{"compound": "tetragonal K2CoF4", "space_group": "No. 139", "method": "r2SCAN+U", "mean atomic volume [A^3/atom]": 18}
{"compound": "orthorhombic As", "space_group": "No. 64", "method": "DFT-PBE", "mean atomic volume [A^3/atom]": 25, "experimental value": "volume = 22.43 Å³/atom (diffraction)"}
{"compound": "hexagonal Hf2NiAsP", "space_group": "No. 194", "method": "DFT-r2SCAN", "mean atomic volume [A^3/atom]": 16}
{"compound": "hexagonal Zr3Ti2As3", "space_group": "No. 193", "method": "DFT-r2SCAN", "mean atomic volume [A^3/atom]": 18}
{"compound": "tetragonal Ba3FeS5", "space_group": "No. 140", "method": "DFT-r2SCAN", "mean atomic volume [A^3/atom]": 27, "experimental value": "Ba3FeS5 (Pnma): volume = 27.94 Å³/atom (diffraction)"}
{"compound": "tetragonal CaLaF5", "space_group": "No. 119", "method": "DFT-r2SCAN", "mean atomic volume [A^3/atom]": 13}
{"compound": "CoNi2Pt", "space_group": "I4/mmm", "method": "DFT-r2SCAN", "mean atomic volume [A^3/atom]": 12}
{"compound": "rhombohedral Bi2Se3", "space_group": "No. 167", "method": "r2SCAN+rVV10", "mean atomic volume [A^3/atom]": 31, "experimental value": "Bi2Se3 (R-3m): volume = 28.38 Å³/atom (diffraction)"}
{"compound": "trigonal Ba3Ga4Ge2H4", "space_group": "No. 156", "method": "DFT-r2SCAN", "mean atomic volume [A^3/atom]": 20}
{"compound": "hexagonal CsTlO2", "space_group": "No. 194", "method": "HSE06+D3", "mean atomic volume [A^3/atom]": 17}
{"compound": "rhombohedral La4Ni3O12", "space_group": "No. 148", "method": "r2SCAN+U", "mean atomic volume [A^3/atom]": 11}
{"compound": "trigonal Bi4Be3O3", "space_group": "No. 150", "method": "r2SCAN+rVV10", "mean atomic volume [A^3/atom]": 23}
{"compound": "tetragonal NpCoB4", "space_group": "No. 123", "method": "DFT-r2SCAN", "mean atomic volume [A^3/atom]": 10}
{"compound": "hexagonal Eu2NiBeSi2", "space_group": "No. 187", "method": "DFT-r2SCAN", "mean atomic volume [A^3/atom]": 20}
{"compound": "monoclinic Ba3Ni3ReO12", "space_group": "No. 8", "method": "r2SCAN+U", "mean atomic volume [A^3/atom]": 13}
{"compound": "orthorhombic Mn3(BO3)2", "space_group": "No. 58", "method": "r2SCAN+U", "mean atomic volume [A^3/atom]": 11, "experimental value": "volume = 10.44 Å³/atom (diffraction)"}
{"compound": "monoclinic K2Ag2GeSe4", "space_group": "No. 13", "method": "r2SCAN+rVV10", "mean atomic volume [A^3/atom]": 26}
{"compound": "triclinic As2Cl4", "space_group": "No. 2", "method": "r2SCAN+D4", "mean atomic volume [A^3/atom]": 30}
{"compound": "hexagonal Re4OsPd3", "space_group": "No. 187", "method": "DFT-r2SCAN", "mean atomic volume [A^3/atom]": 15}
{"compound": "monoclinic NaRh2O3(OH)", "space_group": "No. 11", "method": "DFT-r2SCAN", "mean atomic volume [A^3/atom]": 10}
{"compound": "NiCl3", "space_group": "P-1", "method": "r2SCAN+U+rVV10", "mean atomic volume [A^3/atom]": 21}
{"compound": "MnAlC2", "space_group": "P63/mmc", "method": "DFT-r2SCAN", "mean atomic volume [A^3/atom]": 9}
{"compound": "cubic Cs2CuFe(CN)6", "space_group": "No. 225", "method": "r2SCAN+rVV10", "mean atomic volume [A^3/atom]": 17}
{"compound": "tetragonal IrSiO4", "space_group": "No. 113", "method": "DFT-PBE", "mean atomic volume [A^3/atom]": 9}
{"compound": "BaPaUO6", "space_group": "P4/nmm", "method": "DFT-r2SCAN", "mean atomic volume [A^3/atom]": 18}
{"compound": "K2MgCrF6", "space_group": "P4/mbm", "method": "r2SCAN+U", "mean atomic volume [A^3/atom]": 14}
{"compound": "orthorhombic Co2NiGe", "space_group": "No. 63", "method": "DFT-r2SCAN", "mean atomic volume [A^3/atom]": 11}
{"compound": "hexagonal RbBaGdH6", "space_group": "No. 174", "method": "DFT-r2SCAN", "mean atomic volume [A^3/atom]": 16}
{"compound": "tetragonal NiPdF4", "space_group": "No. 119", "method": "r2SCAN+U", "mean atomic volume [A^3/atom]": 14}
{"compound": "monoclinic Sc3Zr2P4", "space_group": "No. 12", "method": "r2SCAN+rVV10", "mean atomic volume [A^3/atom]": 20}
{"compound": "rhombohedral CrO3", "space_group": "No. 146", "method": "r2SCAN+rVV10", "mean atomic volume [A^3/atom]": 15, "experimental value": "CrO3 (Ama2): volume = 14.71 Å³/atom (diffraction)"}
{"compound": "monoclinic K4Cu4AlF15", "space_group": "No. 11", "method": "DFT-r2SCAN", "mean atomic volume [A^3/atom]": 13}